Formula; Symmetry; Case; Method; Result; measured
SnCd3Se2Te2; R3m; on the lattice of SnGe3Se2Te2; vdW-DF-cx; density of states within about 0.2 eV of the Fermi level 0.194 states/eV per atom; -
GaY2Ge; Amm2; -; PET-MAD-S 1.6 (machine-learned potential); formation energy -0.9 eV per atom; -
InCr2B2; Cmmm; -; DFT-r2SCAN; "lattice constant a 2.924 Å; lattice constant b 12.45 Å; lattice constant c 2.939 Å; density 7.463 g/cm³; mean distance to the nearest neighbour 2.088 Å; mean distance from In to its 2 nearest neighbours 2.634 Å"; -
La3PSe2; C2/m; -; BEEF-vdW; density of states within about 0.4 eV of the Fermi level 0.573 states/eV per atom; -
MoTiSiGe; Pmm2; -; DFT-HSE06; density of states within about 0.2 eV of the Fermi level 0.398 states/eV per atom; -
AlB2PAs2; Imm2; +2% uniaxial strain along [010], other dimensions held; GW (G0W0@PBE); theoretical smallest direct gap 1.839 eV; -
Sn4AgIr; P4/mmm; -; PET-OMat-S (machine-learned potential); lowest optical phonon at the zone centre (negative if imaginary) 43.27 cm⁻¹; -
SnCuS3; R-3; -2.25% uniaxial strain along [0001], other dimensions held; rVV10; lowest optical phonon at the zone centre (negative if imaginary) 54.66 cm⁻¹; -
scandium niobate; Pnc2; on the lattice of AlNbO4; vdW-DF-C09; theoretical band gap 3.1 eV; ScNbO4 (P2/c): optical gap = 4.8 eV (from a fit with excitons, not a Tauc plot, at room temperature, by diffuse reflectance, on a powder)
Fe3Al2Si; P-3m1; -; PET-OMat-S (machine-learned potential); bulk modulus 186 GPa; -
ordered Sc0.25Al0.75N; P3m1; -3% biaxial strain in the (0001) plane; SevenNet-l3i5 (machine-learned potential); "energy relative to the unstrained cell 23.80 meV/atom; mean in-plane stress, positive in tension -11.44 GPa"; -
Ti2InAlC; P4/mmm; on the lattice of Sc2InAlC; DFT-r2SCAN; "density of states within about 0.2 eV of the Fermi level 0.923 states/eV per atom; Drude plasma energy (mean over directions) 3.612 eV; Drude plasma energy (in the basal plane) 3.624 eV; Drude plasma energy (along c) 3.586 eV; resistivity times mean free path, ρλ (mean over directions) 12.40 10⁻¹⁶ Ω m²; resistivity times mean free path, ρλ (in the basal plane) 12.95 10⁻¹⁶ Ω m²"; -